Simulation summary

## wurtzite beryllium oxide (space group #186)
DFT-PBE results
atomic volume: 7.0 A^3/atom
measured: volume = 6.90 Å³/atom (diffraction)

## Y4Pt3Ge4 (space group #12)
DFT-r2SCAN results
total magnetic moment per atom: 0.00 μ_B/atom

## MgNi4O8 (space group #166)
r2SCAN+U results
atomic volume: 10.4 A^3/atom

## hexagonal lanthanum bromide
DFT-r2SCAN results
atomic volume: 31.8 A^3/atom
measured: volume = 30.98 Å³/atom (diffraction)

## BaPr2MnS5 (space group #140)
DFT-r2SCAN results
remark: 4f moments left out
total magnetic moment per atom: 0.00 μ_B/atom

## Os3Be5Si (space group #189)
DFT-r2SCAN results
formation energy from the elements: -0.24 eV per atom

## EuIrGaSn (space group #12)
DFT (LDA) results
formation energy from the elements: -0.66 eV per atom

## MnRuOs (space group #38)
DFT-r2SCAN results
calculated density: 14.15 g/cm3
E_compound − E_competing phases: 88 meV/atom
cohesive energy: 5.87 eV per atom
density of states at the Fermi level: 0.72 per eV per atom

## AgCrF5 (space group #10)
r2SCAN+U results
formation energy from the elements: -2.28 eV per atom

## Cs2NiO2 (space group I4/mmm)
DFT-r2SCAN results
calculated density: 4.50 g/cm3
E_compound − E_competing phases: -52 meV/atom
cohesive energy: 3.64 eV per atom

## Li2MnSe2 (space group #43)
r2SCAN+rVV10 results
total magnetic moment per atom: 0.00 μ_B/atom

## CrNbVO6 (space group #7)
DFT-HSE06 results
formation energy from the elements: -2.58 eV per atom